Au₄CuMg₂ (I4/mmm), Au-197 Moessbauer spectrometry / DFT-r2SCAN / quadrupole splitting (Au): 2.61 mm/s / field gradient Vzz (Au): 23.5 ×10²¹ V/m² / field gradient's asymmetry (Au): 0.55
Ba₂HN (R-3m), substitutional Y impurity at the Ba site, growth conditions giving the lowest defect formation energy / r2SCAN with HSE06 band edges (remark: further charges may be stable) / formation energy with Fermi level at valence band top (charge +1): -0.65 eV / formation energy with Fermi level at valence band top (charge 0): 1.33 eV
Ir₄LaSr (F-43m) / DFT-r2SCAN / bulk over shear modulus: 3.92
Pd(AsF6)2 (P-1) / r2SCAN+rVV10 / rms displacement at 298 K (Pd, a): 0.099 Å / rms displacement at 298 K (Pd, b): 0.125 Å / rms displacement at 298 K (Pd, c): 0.109 Å / rms displacement at 298 K (As, a): 0.110 Å / rms displacement at 298 K (As, b): 0.132 Å / rms displacement at 298 K (As, c): 0.115 Å
CaIrNSi (P4/nmm), Ir-193 Moessbauer spectrometry / DFT-r2SCAN / quadrupole splitting (Ir): 5.25 mm/s / field gradient Vzz (Ir): 34.1 ×10²¹ V/m² / field gradient's asymmetry (Ir): 0.00
amorphous Fe₀.₄₃Co₀.₃₂B₀.₂₅ / DFT-r2SCAN (remark: a learned potential made the glass) / Young's modulus: 182.313 GPa
AuRbS₂Se (C2/c) / r2SCAN+rVV10 / field gradient Vzz (Au): -54.7 ×10²¹ V/m² / field gradient's asymmetry (Au): 0.05
IrMnO₆Pb (P-31c) / r2SCAN+U / field gradient Vzz (Ir): 11.5 ×10²¹ V/m² / field gradient's asymmetry (Ir): 0.00 / quadrupole coupling size (Ir): 226 MHz / highest NQR line (Ir): 113 MHz
BrCl₃Cs₂Hg (Immm) / r2SCAN+rVV10 / quadrupole coupling size (Hg): 76.6 MHz / highest NQR line (Hg): 39.0 MHz
Ir₃RhY₂ (R-3m) / DFT-r2SCAN / field gradient Vzz (Ir): -20.6 ×10²¹ V/m² / field gradient's asymmetry (Ir): 0.16
MoPd3Pt12 (P4/mmm) / DFT-r2SCAN / field gradient Vzz (Mo): 0.41 ×10²¹ V/m² / quadrupole coupling size (Mo): 0.219 MHz / highest NQR line (Mo): 0.066 MHz
BaO₆PdRu (P312) / DFT-r2SCAN / spin wave stiffness: 187 meV Å² / exchange stiffness: 1.1 pJ/m
wurtzite OZn, substitutional Rh impurity at the Zn site / r2SCAN with HSE06 band edges / transition level above valence band (+3/+2): 0.31 eV / transition level above valence band (+1/0): 1.41 eV / transition level below conduction band (+1/0): 1.12 eV
CrIr₉Nb₂ (P4/mmm) / r2SCAN + spin-orbit coupling / orbital moments (spins along c, Nb): -0.010 μB / orbital moments (spins along a, Nb): -0.013 μB
Co₃Ti₂V (P-3m1) / r2SCAN + spin-orbit coupling / orbital moments (spins along a, V): -0.003 μB
Au₄InMgY₂ (P4/mmm) / DFT-r2SCAN / field gradient Vzz (Au): 1.11 ×10²¹ V/m² / field gradient's asymmetry (Au): 0.33 / quadrupole coupling size (Au): 14.7 MHz / highest NQR line (Au): 7.48 MHz
Yb/ZnSe(001) / DFT-r2SCAN / interface energy: -3.51 J/m²
Cu₃KS₂ (C2/m), r2SCAN-optimized structure / G0W0 from HSE06 / calculated least direct gap: 1.99 eV [observed: band gap = 1.46 eV (powder, UV-vis absorption)]
CdHg₂S₄Zn (I-42m) / DFT-r2SCAN / field gradient Vzz (Hg): -3.95 ×10²¹ V/m² / field gradient's asymmetry (Hg): 0.00 / quadrupole coupling size (Hg): 37.0 MHz / highest NQR line (Hg): 18.5 MHz
CaZn₂ (Imma) / DFT-r2SCAN / lowest plasmon: 11.38 eV / width of hyperbolic range: 0.00 eV
MgO₃Sn₂ (Pnma), Sn-on-Mg antisite, growth conditions giving the lowest defect formation energy / r2SCAN with HSE06 band edges / formation energy with Fermi level at valence band top (charge +2): 0.07 eV
Mg4B2S6O25 (P-3), at 600 K / DFT-r2SCAN / lattice thermal conductivity (c): 2.2 W/(m K)
CoMoNi₆ (Amm2) / r2SCAN + spin-orbit coupling / magnetic anisotropy constant: 0.11 MJ/m³ / magnetic anisotropy energy: 0.030 meV per magnetic atom / magnetic anisotropy field: 0.77 T / magnetic hardness parameter: 1.04
CdGa₄Sb₄Se (R3m) / r2SCAN+rVV10 / rms displacement at 298 K (Se, c): 0.107 Å / rms displacement at 298 K (Se, perpendicular to c): 0.121 Å
low-temperature monoclinic BaBiO₃ (P2₁/c) / HSE06 + spin-orbit coupling / undoped conductivity over relaxation time (300 K): 4e-05 ×10¹⁸ per Ω m s
Cu₆PtRh (P4/mmm) / DFT-r2SCAN / field gradient Vzz (Pt): 1.38 ×10²¹ V/m² / field gradient's asymmetry (Pt): 0.00
Ga₂IrSrZn (P4/mmm) / DFT-r2SCAN / quadrupole coupling size (Ir): 16.3 MHz / highest NQR line (Ir): 8.17 MHz
AuBa₂Ge₃ (Fmmm) / DFT-r2SCAN / field gradient Vzz (Au): 34.3 ×10²¹ V/m² / field gradient's asymmetry (Au): 0.04 / quadrupole coupling size (Au): 454 MHz / highest NQR line (Au): 227 MHz
CuIn2PSe2 (I-4m2) / r2SCAN+rVV10 / vibrational free energy (200 K): 1 meV/atom
Li2SrCoO4 (I-42m) / r2SCAN + spin-orbit coupling / orbital moments (spins along c, Co): 0.038 μB / orbital moments (spins along a, Co): 0.038 μB
Au₂Ca₈Ir (Cm), Ir-193 Moessbauer spectrometry / DFT-r2SCAN / quadrupole splitting (Ir): 0.86 mm/s / field gradient Vzz (Ir): 4.92 ×10²¹ V/m² / field gradient's asymmetry (Ir): 0.90
AlBa₃Sb₃ (Cmce) / r2SCAN + spin-orbit coupling (remark: The undoped crystal's own electrons and holes change the coefficient by 10 μV/K or more up to 10¹⁸ per cm³ at 600 K and up to 10¹⁹ at 900 K, and the second set's often at heavier doping and lower temperature too. Those values hang on the gap, and on giving electrons and holes the same relaxation time. r2SCAN usually makes a gap too narrow. HSE06 gives these bands a gap of 0.80 eV) / undoped Seebeck coefficient (c, 300 K): 121 μV/K